First-principles data

DFT-PBE predicts that the (100) TeSe surface in #5 (5.6 Å film) has a VBM depth below vacuum of 5.46 eV.
HSE06@PBE gives the (001) AgReO₄ surface in #88 (5.7 Å film) a VBM depth below vacuum of 8.40 eV.
DFT-r2SCAN predicts that the (100) polar orthorhombic ZrO₂ surface (8.0 Å film) (remark: doubtful: the cells may differ in a second way, such as a distortion that only some of them made, so their differences needn't come from the stated change) has a VBM depth below vacuum of 7.47 eV.
DFT (LDA) predicts that a two-dimensional (2D) nanosheet of 1T-HfS₂ in #164 (3 layers) has a VBM depth below vacuum of 6.59 eV.
PBE+D3(BJ) gives a two-dimensional (2D) nanosheet of ReSSe in #2 (1 layer) a VBM depth below vacuum of 5.29 eV.
DFT-HSE06 predicts that a two-dimensional (2D) nanosheet of BN in #187 (1 layer) has a VBM depth below vacuum of 6.64 eV.
PBE0@PBE predicts that a two-dimensional (2D) nanosheet of Sb₂Se₃ in #62 (2 layers) has a VBM depth below vacuum of 5.58 eV. Experimentally, Sb2Se3 (orthorhombic, Pbnm setting, Pnma) has an ionisation energy of 5.13 eV ((100) face, XPS valence band edge and secondary electron cut-off).
DFT-PBEsol gives the (10-10) surface of Sr4SSe3 in R-3m (6.3 Å film) a VBM depth below vacuum of 4.26 eV.